r2SCAN gives MgNb2Se4 (Pbcn) a calculated bandgap of 0.41 eV.
DD-r2SCANH with spin-orbit coupling gives tetragonal LiTlCd2Te4 (#121) a calculated bandgap of 1.28 eV.
HSE06 predicts that Sc2OSe2 (C2/m) has a calculated bandgap of 1.97 eV.
r2SCAN predicts that Cd2AlTaO6 (P21/c) has a calculated bandgap of 3.13 eV.
DD-r2SCANH with spin-orbit coupling gives Zn2Al3Sb3Te2 (Imm2) a calculated bandgap of 2.02 eV.
HSE06 predicts that orthorhombic LiTl2ZnAlS4 (#21) has a calculated bandgap of 2.53 eV.
HSE06 predicts that triclinic BaHf3V8O24 (#2) has a calculated bandgap of 2.57 eV.
r2SCAN+rVV10 gives NaCaHO (P21/m) a calculated bandgap of 4.27 eV.
HSE06 predicts that tetragonal La2ReO5 (#87) has a calculated bandgap of 2.11 eV.
HSE06 predicts that orthorhombic Ba3GeO (#62) has a calculated bandgap of 0.59 eV. When it is measured, the optical gap is 0.58 eV (at an unstated temperature, by diffuse reflectance, on a polycrystal).
evGW0 gives monoclinic TiAs2O5 (#14) a calculated bandgap of 6.52 eV.
HSE06 gives rhombohedral Zn3(IO6)(IO3) (#146) a calculated bandgap of 2.91 eV.
HSE06 predicts that tetragonal CdIn2Se4 (cadmium indium selenide) (#91) has a calculated bandgap of 0.45 eV. In experiments on CdIn2Se4 (P-42m), the band gap is 1.55 eV (photocurrent spectral response in a photoelectrochemical cell).
HSE06 gives rhombohedral Al8C3N4 (#160) a calculated bandgap of 1.13 eV.
HSE06 gives hexagonal Rb2Si3O7 (#194) a calculated bandgap of 6.56 eV.
HSE06 predicts that Ba2SrCaCl8 (I4/mmm) has a calculated bandgap of 6.24 eV.
r2SCAN predicts that triclinic GdGe39PSe32S7 (#1) has a calculated bandgap of 1.41 eV.
HSE06 gives rhombohedral ordered In1.5Al0.5O3 (#148) a calculated bandgap of 3.34 eV.
HSE06 predicts that Cd2(PO4)F (C2/c) has a calculated bandgap of 4.27 eV.
HSE06 gives Li2BeGeSe4 (Pmn21) a calculated bandgap of 2.05 eV.
HSE06 predicts that monoclinic HfTi2O6 (#12) has a calculated bandgap of 4.50 eV.
r2SCAN predicts that orthorhombic Ta4V3WSi16 (#16) has a calculated bandgap of 0.00 eV.
r2SCAN gives tetragonal TaWCoSn (#139) a calculated bandgap of 0.00 eV.
G0W0 with spin-orbit coupling predicts that triclinic RuAsP3 (#1) has a calculated bandgap of 1.48 eV.
r2SCAN predicts that cubic AuZnGa (#216) has a calculated bandgap of 0.00 eV.
HSE06 predicts that rhombohedral GdScO2 (#166) has a calculated bandgap of 0.59 eV.
HSE06 gives Bi4O7 (P-1) a calculated bandgap of 2.19 eV. As measured, Bi4O7 (P-1) has a band gap of 1.89 eV (optical gap quoted from earlier work).
r2SCANh gives tetragonal RaBe2As2 (#139) a calculated bandgap of 1.04 eV.
HSE06 predicts that β-plumbous oxide has a calculated bandgap of 2.95 eV. Experimentally, it has a band gap of 2.8 eV (massicot (β), approximate value).
HSE06 gives GaTeCl (Pnnm) a calculated bandgap of 3.03 eV.
r2SCANh gives Zn16GaGe8Si8As31 (P1) a calculated bandgap of 0.52 eV.
HSE06 gives triclinic SrCaW2O8 (#2) a calculated bandgap of 6.60 eV.